{"compound": "YScAlN3", "space_group": "C2/m", "system": "ε_[001] = +1.2%, uniaxial", "method": "MACE-MPA-0 (machine-learned potential)", "cell volume per atom [Å3/atom]": 11.7}
{"compound": "In4GaP2As3", "space_group": "R3m", "method": "GFN1-xTB (tight binding)", "cell volume per atom [Å3/atom]": 26.3}
{"compound": "ZnSnO3", "space_group": "Pnma", "method": "PBEsol", "cell volume per atom [Å3/atom]": 11.1}
{"compound": "LuYZrTa", "space_group": "Pmm2", "system": "-1.5% biaxial strain parallel to (001)", "method": "PBEsol", "cell volume per atom [Å3/atom]": 23.1}
{"compound": "CuSbPCl", "space_group": "P3m1", "system": "-2.25% biaxial strain parallel to (0001)", "method": "PET-MAD-S 1.6+D3(BJ) (machine-learned potential)", "cell volume per atom [Å3/atom]": 20.2}
{"compound": "Sr2HfTiO6", "space_group": "Amm2", "system": "ε_[100] = +2.4%, uniaxial", "method": "PBEsol", "cell volume per atom [Å3/atom]": 13.1}
{"compound": "VCuO4", "space_group": "Imma", "system": "ε_[001] = +1%, uniaxial", "method": "PBE", "cell volume per atom [Å3/atom]": 12.0}
{"compound": "Li4CuAsF3", "space_group": "P6/mmm", "system": "at 3 GPa", "method": "MACE-MPA-0 (machine-learned potential)", "cell volume per atom [Å3/atom]": 13.1}
{"compound": "rock-salt GeS", "method": "LDA", "cell volume per atom [Å3/atom]": 18.5, "observed": "GeS (Pnma): volume 20.48 Å³/atom (diffraction)"}
{"compound": "SiGe", "space_group": "P3m1", "method": "GFN1-xTB (tight binding)", "cell volume per atom [Å3/atom]": 23.1}
{"compound": "TaSiC2", "space_group": "P3m1", "method": "PBEsol", "cell volume per atom [Å3/atom]": 12.2}
{"compound": "PtPdGeSi", "space_group": "P21/m", "system": "+0.5% biaxial strain in the (001) plane", "method": "PBE", "cell volume per atom [Å3/atom]": 16.1}
{"compound": "V2S5", "space_group": "Pmmn", "method": "PET-OMat-S (machine-learned potential)", "cell volume per atom [Å3/atom]": 27.3}
{"compound": "InGaSeTe", "space_group": "Pbcm", "method": "LDA", "cell volume per atom [Å3/atom]": 26.0}
{"compound": "Ga4AlAs5", "space_group": "I-4m2", "method": "PET-MAD-S 1.6 (machine-learned potential)", "cell volume per atom [Å3/atom]": 22.8}
{"compound": "FeNiB", "space_group": "Ima2", "system": "ε_[010] = +2.4%, uniaxial", "method": "PBEsol", "cell volume per atom [Å3/atom]": 8.7}
{"compound": "Ge3SiO8", "space_group": "P2/m", "system": "-0.8% uniaxial strain along [001]", "method": "rigid-ion Morse (force field)", "cell volume per atom [Å3/atom]": 9.1}
{"compound": "trigonal Te", "space_group": "P3121", "system": "at 3 GPa", "method": "PBE+D3(BJ)", "cell volume per atom [Å3/atom]": 29.9, "observed": "Te (P3121) at ambient pressure: volume 34.00 Å³/atom (diffraction)"}
{"compound": "GaAl3N4", "space_group": "P3m1", "system": "+1.6% uniaxial strain along [0001]", "method": "PBEsol", "cell volume per atom [Å3/atom]": 11.0}
{"compound": "GaAlB2N4", "space_group": "Cm", "system": "-3% uniaxial strain along [001]", "method": "PBEsol", "cell volume per atom [Å3/atom]": 8.1}
{"compound": "IrAl", "space_group": "P3m1", "method": "PBE", "cell volume per atom [Å3/atom]": 14.6}
{"compound": "antifluorite Cu2Se", "space_group": "Fm-3m", "method": "r²SCAN", "cell volume per atom [Å3/atom]": 16.1, "observed": "Cu2Se (F-43m): volume 16.60 Å³/atom (diffraction)"}
{"compound": "Pb2Hg2SeTe3", "space_group": "Cm", "system": "ε_[010] = -1.2%, uniaxial", "method": "SevenNet-0 (machine-learned potential)", "cell volume per atom [Å3/atom]": 35.7}
{"compound": "FeB-type MnB", "space_group": "Pnma", "method": "SevenNet-0 (machine-learned potential)", "cell volume per atom [Å3/atom]": 8.3, "observed": "volume 8.59 Å³/atom (300 K, diffraction)"}
{"compound": "O3-NaCoO2", "space_group": "R-3m", "system": "at 5 GPa", "method": "MACE-MPA-0 (machine-learned potential)", "cell volume per atom [Å3/atom]": 9.5}
{"compound": "HfTiSnSiO8", "space_group": "I-4m2", "system": "at 12 GPa", "method": "r²SCAN", "cell volume per atom [Å3/atom]": 10.8}
{"compound": "TiRh", "space_group": "P-6m2", "method": "revPBE", "cell volume per atom [Å3/atom]": 15.6, "observed": "TiRh (P4/mmm): volume 14.95 Å³/atom (diffraction)"}
{"compound": "SnSiGe2", "space_group": "P-4m2", "method": "PBEsol", "cell volume per atom [Å3/atom]": 24.6}
{"compound": "BeMgO2", "space_group": "P3m1", "method": "PBE", "cell volume per atom [Å3/atom]": 9.6}
{"compound": "Na2Zn", "space_group": "I4/mcm", "method": "revPBE", "cell volume per atom [Å3/atom]": 27.9}
{"compound": "CsBiSeTe", "space_group": "Pmm2", "method": "PET-MAD-S 1.6 (machine-learned potential)", "cell volume per atom [Å3/atom]": 50.6}
{"compound": "Zr3SiO8", "space_group": "P-43m", "method": "PBEsol", "cell volume per atom [Å3/atom]": 10.5}